DFT results

We ran SevenNet-l3i5 (machine-learned potential) on FeCo (R3̄m) and found that its volume per atom is 10 Å³/atom. When FeCo (Pm-3m) is measured, the volume is 11.66 Å³/atom (diffraction).
When AlGa₃Sc₄N₈ (P3m1) is calculated with PET-OMat-S (machine-learned potential), the volume per atom is 13 Å³/atom.
When Al₂GaSb₃ (P3m1) is calculated with PET-OMat-S (machine-learned potential), the volume per atom is 30 Å³/atom.
When hexagonal nickel monotelluride is calculated with CHGNet 0.3.0 (machine-learned potential), the volume per atom is 18 Å³/atom. Measurements on it find a volume of 18.45 Å³/atom (diffraction).
When Sc₂SnSe₄ (I4̄m2) is calculated with PBEsol, the volume per atom is 25 Å³/atom.
When Mg₂GeSiN₄ (P2₁) is calculated with LDA, the volume per atom is 11 Å³/atom.
We ran PET-MAD-S 1.6+D3(BJ) (machine-learned potential) on ZnPbTe₂ (P6̄m2) (at 0.5 GPa) and found that its volume per atom is 37 Å³/atom.
We ran PBE on carborundum (P6₃/mmc) (at 10 GPa) and found that its volume per atom is 8 Å³/atom. Experiment gives SiC (R3m) at ambient pressure a volume of 10.35 Å³/atom (diffraction).
When SnBa₂GeF₈ (P4mm) is calculated with rVV10, the volume per atom is 17 Å³/atom.
When elemental cadmium (Fm3̄m) is calculated with PET-OMat-S (machine-learned potential), the volume per atom is 23 Å³/atom. Experimentally, Cd (P63/mmc) has a volume of 21.59 Å³/atom (diffraction).
When AlCrTiC (P3m1) (-1.5% uniaxial strain along [0001]) is calculated with PBEsol, the volume per atom is 12 Å³/atom.
We ran PET-OMAD-S (machine-learned potential) on TaZrSiGe (Pmm2) (at 16 GPa) and found that its volume per atom is 15 Å³/atom.
We ran PET-MAD-S 1.6 (machine-learned potential) on NbZrC₂ (R3̄m) and found that its volume per atom is 12 Å³/atom.
We ran PET-MAD-S 1.6 (machine-learned potential) on zinc gallium sulfide (Aem2) and found that its volume per atom is 21 Å³/atom.
When NbTaY₂O₈ (C2) (+1.5% uniaxial strain along [001]) is calculated with MACE-MPA-0 (machine-learned potential), the volume per atom is 13 Å³/atom.
When rutile tin(IV) oxide (P4₂/mnm) (+3% biaxial strain in the (001) plane) is calculated with PET-OMat-S (machine-learned potential), the volume per atom is 13 Å³/atom. Experimentally, unstrained SnO2 (P42/mnm) has a volume of 11.91 Å³/atom (diffraction).
We ran PBEsol on Mo₂ZrHfN₄ (Pmm2) (-2% biaxial strain in the (001) plane) and found that its volume per atom is 10 Å³/atom.
We ran r²SCAN on Nb₃Ta₃C₄N₂ (Pm) (+4.5% uniaxial strain along [001]) and found that its volume per atom is 12 Å³/atom.
We ran LDA on SnPbO₂ (P4mm) (+0.5% uniaxial strain along [110]) and found that its volume per atom is 18 Å³/atom.
We ran SevenNet-l3i5 (machine-learned potential) on Al₂NiCo₃ (Amm2) and found that its volume per atom is 12 Å³/atom.
When SiGe9 (R3m) is calculated with PBE, the volume per atom is 24 Å³/atom.
When AlNbO4 (P-4m2) (at 12 GPa) is calculated with PBEsol, the volume per atom is 9 Å³/atom.
When MoTiS₃Se (P3m1) (-1% uniaxial strain along [11-20]) is calculated with LDA, the volume per atom is 18 Å³/atom.
When B2 PtTi (Pm3̄m) is calculated with PBEsol, the volume per atom is 15 Å³/atom. In experiments on it, the volume is 16.26 Å³/atom (diffraction).